1. trigonal Fe3Ni6GeSi2 (P-3m1): DFT-PBEsol spin polarization near the Fermi level -51.98 %, largest on-site spin moment 2.672 μB
2. cubic RhGe (Pm-3m), +2.25% shear strain between [110] and [001]: DFT-PBE calculated energy band gap 0.0 eV [expt.: unstrained RhGe (P213): band gap = 0 eV (a metal, no gap)]
3. hexagonal CdSiTe2 (P-6m2): rev-vdW-DF2 enthalpy of formation 0.2 eV atom⁻¹
4. tetragonal NaGaTe2 (I4/mcm), on the lattice of NaInTe2: DFT-PBEsol mean NN distance 2.888 angstrom, average Ga-site bond length (4 nearest neighbors) 2.679 angstrom